r2SCAN+D4 gives orthorhombic lanthanum ferrite a lattice parameter a of 5.563 angstrom, a cell parameter along the b axis of 7.833 angstrom and a unit-cell parameter c of 5.535 angstrom. Experimentally, it has a = 5.551, b = 7.854, c = 5.545 Å (powder XRD, on the paper's own axes).